DFT results

When SnReS2Se2 in No. 187 is calculated with HSE06 hybrid DFT (remark: doubtful: it includes the strain energy of another functional's geometry), the formation energy is -0.11 eV per atom. In experiments on unstrained Fe0.5Pd0.5 (alloy, Fm-3m), the saturation moment per atom is 1.586 μB. We ran OFR2 on FePd in No. 141 (+0.5% biaxial strain in the (001) plane) and found that its magnetic moment is 1.66 μB/atom. When InGa5NPBi4 in No. 25 (on the lattice of InGa5NPSb4) is calculated with DFT (PBEsol) (remark: without LO-TO splitting), the highest optical phonon frequency at Γ is 598 1/cm. When Ti3Ga5 in No. 47 is calculated with PET-MAD-S 1.6 (machine-learned potential), the V/N is 15.5 Å^3/atom.